| Compound | Space group | System | Functional | Remark | Result | measured |
|---|---|---|---|---|---|---|
| SrCo3Mn4O12 | Im-3 | - | r2SCAN | - | total magnetic moment per atom 1.05 Bohr magnetons per atom | - |
| Pt3TeSe5 | Cm | +0.8% biaxial strain in the (010) plane | PBE+D3(BJ) | - | atomic volume 20.7 Å³ per atom | - |
| InAlPAs | P3m1 | +4.5% uniaxial strain along [11-20] | PBE | without LO-TO splitting | top zone-centre optical mode 361 cm^-1 | - |
| hafnium germanate | I4_1/a | -0.5% uniaxial strain along [100] | PBE | doubtful | directional harmonic mean hole mass ⟨1/mh*⟩⁻¹ 1.419 m0 | - |
| HfTiSi2O8 | Pm | -3% biaxial strain in the (001) plane, other dimensions held | PBE | - | average in-plane stress (tensile positive) -17.67 GPa | - |
| Zn6S5Se | P-4m2 | - | revTPSS | doubtful: it includes the strain energy of another functional's geometry | enthalpy of formation -0.71 eV/atom | - |
| TiO2-II | Pbcn | +1% uniaxial strain along [001] | PBEsol0 | - | computed energy gap 4.87 eV | TiO2 (Pbcn): band gap = 3.18 eV (powder, nanostructure, valence-loss EELS and UV-VIS diffuse reflectance) |
| orthorhombic tridymite (silica) | C222_1 | +4.5% uniaxial strain along [010], other dimensions held | PBEsol | - | static k value 3.9 | unstrained SiO2 (phase not stated): static permittivity = 3.9 |
| HfSiCSn | P3m1 | on the lattice of GeSiCSn | PBEsol | - | computed energy gap 0.00 eV | - |
| strontium disilicide | P-3m1 | - | rSCAN | - | density of electronic states g(E) within roughly 0.2 eV on either side of the Fermi level 0.173 states/eV per atom; average Fermi velocity 6.352 10⁵ m/s | - |
| LaGdB12 | Fm-3m | +1% uniaxial strain along [110] | MACE-MPA-0 (machine-learned potential) | - | atomic volume 10.2 Å³ per atom | - |
| InGaSSe | P-6m2 | - | PET-OMat-S+D3(BJ) (machine-learned potential) | - | lowest optical-branch frequency at the BZ center (negative for an imaginary mode) 19.40 cm^-1 | - |
| WMnO4 | Cmmm | - | PBE | - | enthalpy of formation -1.89 eV/atom | WMnO4 (monoclinic, P2/c): formation enthalpy = -1305 kJ/mol (298 K) |
| Sn3C2Ge | P6_3mc | - | r2SCAN | - | a 3.784 angstrom; lattice constant c 19.19 angstrom; density 6.317 g cm⁻³; mean nearest-neighbor separation 2.270 angstrom; minimum distance from Sn to its nearest neighbors 2.199 angstrom; maximum distance from Sn to its first-shell neighbors 2.281 angstrom | - |
| AsSbSTe2 | - | sheet, +3% biaxial strain in its plane | PBEsol | - | mean nearest-neighbor separation 2.811 angstrom; thickness between the outermost atoms 6.672 angstrom; minimum distance from S to its nearest neighbors 2.696 angstrom; maximum distance from S to its first-shell neighbors 2.696 angstrom | - |
| Li2FeNi3O8 | R-3m | +3% uniaxial strain along [0001] | PBEsol | doubtful | average lateral strain -0.812 % | - |